With PBE, we obtain for Pd14Ni6Sb7 (space group R-3) an atomic volume of 16.1 Å³ per atom.
Calculations on FeIr2Co (space group Pmmn) (+2% isotropic strain within the (001) plane) with r2SCAN (remark: doubtful) yield an atomic volume of 13.2 Å³ per atom.
Calculations on ordered Cd0.75Hg0.25Se0.625Te0.375 (space group P3m1) with PBEsol yield an atomic volume of 30.6 Å³ per atom.
With PET-OMat-S (machine-learned potential), we obtain for V7Ru (space group I4/mmm) (-4.5% uniaxial deformation along [001]) an atomic volume of 13.2 Å³ per atom.
In experiments on unstrained KAlO2 (Pbca), the volume is 14.35 Å³/atom (300 K, diffraction). With PBEsol, we obtain for orthorhombic potassium aluminate (-0.8% isotropic strain within the (001) plane) an atomic volume of 14.1 Å³ per atom.
Calculations on Co4NiAl5 (space group P4/mmm) with HSE06 yield an atomic volume of 11.3 Å³ per atom.
With r2SCAN, we obtain for Rb2SnClBr5 (space group I4mm) an atomic volume of 33.7 Å³ per atom.
With PET-OMat-S (machine-learned potential), we obtain for AuAlS2 (space group I-42d) an atomic volume of 21.3 Å³ per atom.
Calculations on ordered Mg0.4Zn0.6S0.2Se0.8 (space group R3m) with r2SCAN yield an atomic volume of 23.4 Å³ per atom.
As measured, C7H5NO5 (P-1) has a volume of 10.21 Å³/atom (298 K, diffraction). With r2SCAN+D3(BJ), we obtain for C7H5NO5 (space group P-1) an atomic volume of 9.6 Å³ per atom.
Calculations on InGaAlSb3 (space group P3m1) with PBEsol yield an atomic volume of 30.8 Å³ per atom.
Calculations on C2H6Cl5TaS (space group Cmc21) with r2SCAN+rVV10 yield an atomic volume of 16.8 Å³ per atom.